First-principles data

Within revPBE, K<sub>3</sub>B<sub>6</sub>O<sub>10</sub>Br (R3m) is found to have a formation energy of -2.24 eV/atom. barium samarium indium selenide (Ba<sub>2</sub>SmInSe<sub>5</sub>) (Cmc2<sub>1</sub>) was studied in BEEF-vdW, where its volume equals 31.8 Å³/atom. In the lab, it shows a volume of 29.67 Å³/atom (153 K, diffraction). Within HSEsol, Bi<sub>4</sub>GeTe<sub>7</sub> (P-3m1) is found to have a calculated least direct gap of 0.88 eV. In the lab, it shows a band gap of 0.17 eV (layered, alternating Bi2Te3 quintuple and GeBi2Te4 septuple layers, PbBi4Te7 type, single crystal, 23 K, ARPES). cobalt phosphide (CoP<sub>2</sub>) (P2<sub>1</sub>/c) was studied in r2SCAN+rVV10, where its lattice constant a equals 5.508 Å, its lattice constant b equals 5.513 Å, its lattice constant c equals 5.576 Å and its cell angle β equals 114.43 degrees. When CoP2 (P21/c) is measured, a = 5.55, b = 5.54, c = 5.61 Å (powder, on the paper's own axes). Within revPBE+D3, zincblende BP (F-43m) is found to have a longitudinal speed of sound of 11.5 km/s, a transverse speed of sound of 7.49 km/s and a Debye temperature of 1086 K. In the lab, it shows a Debye temperature of 985 K. WOF4 (P-1) was studied in rev-vdW-DF2, where its formation energy equals -2.66 eV/atom. When WOF4 (C2/m) is measured, the formation enthalpy is -1414.5 kJ/mol (298 K). Within r2SCAN meta-GGA, iron aluminum silicide (Fe<sub>3</sub>Al<sub>2</sub>Si<sub>4</sub>) (Cmcm) is found to have a volume of 12.2 Å³/atom. Experimentally, Fe3Al2Si4 (Cmcm) has a volume of 12.81 Å³/atom (293 K, diffraction). Mg<sub>10</sub>Si<sub>3</sub>O<sub>14</sub>(OH)<sub>4</sub> (Pnn2) was studied in optB86b-vdW, where its isotropic shear modulus equals 93.0 GPa, its isotropic Young's modulus equals 229 GPa, its isotropic Poisson's ratio equals 0.232, its elastic constant C11 equals 265 GPa, its elastic constant C12 equals 65.5 GPa and its elastic constant C13 equals 90.0 GPa. When Mg10Si3O14(OH)4 (superhydrous B, Pnnm) is measured, the shear modulus is 96.99 GPa (Hill average of single-crystal elastic constants) and the Poisson's ratio is 0.24 (Hill average of single-crystal elastic constants). Within revPBE, LiMgPO<sub>4</sub> (Pnma) is found to have a formation energy of -2.40 eV/atom. Within r2SCAN+D3, rutile ZnF2 (P42/mnm) (remark: of the electrons alone, at long wavelengths) is found to have a refractive index of 1.56 and a birefringence of 0.0316. Experimentally, it has a refractive index of 1.497 (rutile, single crystal). YbTe (Fm-3m) was studied in OFR2, where its elastic constant C33 equals 118 GPa, its elastic constant C44 equals 21.8 GPa and its elastic constant C66 equals 21.8 GPa. Within optB88-vdW, rutile CrO<sub>2</sub> is found to have a calculated band gap of 0.00 eV. rock-salt VO (Fm-3m) was studied in rVV10, where its formation energy equals -1.84 eV/atom. Experimentally, it has a formation enthalpy of -431.8 kJ/mol, or -2.238 eV/atom (face-centred cubic, 298 K). MnP-type NiSi was studied in RPBE, where its isotropic shear modulus equals 73.9 GPa, its isotropic Young's modulus equals 192 GPa, its isotropic Poisson's ratio equals 0.297, its elastic constant C11 equals 254 GPa, its elastic constant C12 equals 154 GPa and its elastic constant C13 equals 85.7 GPa. Experiment gives NiSi (Pnma) a Young's modulus of 132 GPa (average in polycrystalline thin film). cubic Laves phase ZrZn<sub>2</sub> was studied in vdW-DF2, where its formation energy equals -0.20 eV/atom. Measurements on it find a formation enthalpy of -148 kJ/mol (298 K). Within vdW-DF3-opt2, brownmillerite Ca<sub>2</sub>Fe<sub>2</sub>O<sub>5</sub> is found to have a spin moment of Fe of 3.42 μB. As measured, it has an ordered moment of 4.5 μB (for Fe, 4.2 K).